[revPBE+D3] AlGaP2 (Pmc21): average volume per atom = 20.7 Å3/atom
[PET-OMat-S (machine-learned potential)] PbCdS2 (Cm), -2.25% uniaxial strain along [001]: average volume per atom = 23.7 Å3/atom
[SevenNet-l3i5 (machine-learned potential)] ScInTe2H2 (Pmm2) (remark: doubtful: it relaxed to a cell whose proportions differ from the given one's by over 8%): average volume per atom = 19.9 Å3/atom
[DFT (PBE)] CuGaS2 (P3m1), -3% biaxial strain in the (0001) plane: average volume per atom = 18.9 Å3/atom [experimental value: unstrained CuGaS2 (I-42d): volume 18.75 Å³/atom (diffraction)]
[DFT-LDA] GeSnO4 (Cmmm): average volume per atom = 10.5 Å3/atom
[SevenNet-0 (machine-learned potential)] MgCuO2 (Pm): average volume per atom = 12.6 Å3/atom
[rev-vdW-DF2] PdSe2O5 (C2/c), -2% biaxial strain in the (010) plane: average volume per atom = 14.1 Å3/atom [experimental value: unstrained PdSe2O5 (C2/c): volume 14.49 Å³/atom (193 K, diffraction)]
[r2SCAN+rVV10] titanium(IV) sulfide (P-3m1): average volume per atom = 19.3 Å3/atom [experimental value: volume 19.14 Å³/atom (diffraction)]
[PET-OMat-S (machine-learned potential)] B6Mg2Y (Cmmm): average volume per atom = 10.5 Å3/atom
[PET-OMat-S (machine-learned potential)] C2GeMn6Sn (P4/mmm), -3% equibiaxial strain in (001): average volume per atom = 10.9 Å3/atom
[DFT (PBEsol)] Mn6PdRu (P-6m2): average volume per atom = 11.3 Å3/atom
[PET-OMat-S (machine-learned potential)] β-copper(I) gallium oxide, -1% equibiaxial strain in (100): average volume per atom = 12.2 Å3/atom [experimental value: unstrained CuGaO2 (Pna21): volume 11.90 Å³/atom (293 K, diffraction)]